Calculated properties

Formula & Symmetry & Case & experiment & Method & Remark & Result \\
\hline
Sc$_2$Zn & Cmcm & - & - & PET-OMat-S (machine-learned potential) & - & shear modulus (Hill average) 36.22 GPa; Young's modulus (Hill average) 91.36 GPa; Poisson's ratio (Hill average) 0.261; longitudinal speed of sound in a polycrystal 5.197 km/s; transverse speed of sound in a polycrystal 2.955 km/s; elastic Debye temperature 356.1 K \\
RbAcSeTe & R3m & constrained to the KAcSeTe lattice & - & r²SCAN & - & mean distance to the nearest neighbour 3.264 Å; mean distance from the Rb site to its 6 nearest neighbours 3.527 Å \\
V$_2$NbC$_2$ & C2/c & - & - & r²SCAN & - & mean distance from the V site to its 4 nearest neighbours 2.049 Å \\
Cu2In2STe3 & C2 & - & - & PET-MAD-S 1.6 (machine-learned potential) & - & shear modulus (Hill average) 20.40 GPa; Young's modulus (Hill average) 54.10 GPa; highest zone-centre vibration of the computed cell 276.8 cm⁻¹; Poisson's ratio (Hill average) 0.326; longitudinal speed of sound in a polycrystal 3.699 km/s; transverse speed of sound in a polycrystal 1.879 km/s \\
Zr$_2$RuSi$_2$ & Immm & - & - & BEEF-vdW & - & volume 16.9 Å³ per atom \\
ordered Sn$_{0.1}$Ge$_{0.9}$ & Cm & - & Sn0.1Ge0.9 (alloy, Fd-3m): smallest direct gap = 0.53 eV (film, 59 nm, 82 K, photovoltage spectroscopy) & r²SCAN & doubtful: the gap is so narrow that the bands may be crossed or inverted & computed band gap 0.02 eV \\
C5N4 & R3c & at 0.5 GPa & - & PBEsol+D3(BJ) & - & volume 12.8 Å³ per atom \\
TaRuAl & P$\bar{6}$2m & - & - & LDA & - & density of states within about 0.2 eV of the Fermi level 0.537 states/eV per atom \\
RhAl$_3$ & Pm$\bar{3}$m & - & - & LDA & - & computed band gap 0.00 eV \\
HfW$_2$Si$_2$C$_5$ & R3m & - & - & PET-OMat-S (machine-learned potential) & - & formation energy 0.22 eV per atom \\
Ti$_6$NiAs$_2$ & P$\bar{6}$2m & - & - & GGA-PBEsol & - & bulk modulus 152 GPa \\
WPdNi & Cmcm & - & - & GGA-PBEsol & without LO-TO splitting & highest zone-center phonon 278 cm⁻¹ \\
Zn$_5$S$_2$SeTe$_2$ & Cm & - & - & HSE & - & formation energy -0.77 eV per atom \\
Pb4Si3C & P3m1 & - & - & r²SCAN & - & density of states within about 0.2 eV of the Fermi level 0.220 states/eV per atom \\
TaNiP & P6$_3$/mmc & - & - & SCAN & - & formation energy -0.64 eV per atom \\
K$_2$Tl$_3$InBr$_6$ & C2 & - & - & GGA-PBEsol & - & computed band gap 2.33 eV \\